CHN5O2 (P21): calculated and measured properties

### Volume
| source | value | notes |
|---|---|---|
| r²SCAN+rVV10 | 10.64 Å³/atom | calculated |
| expt. | 11.18 Å³/atom | 123 K, diffraction |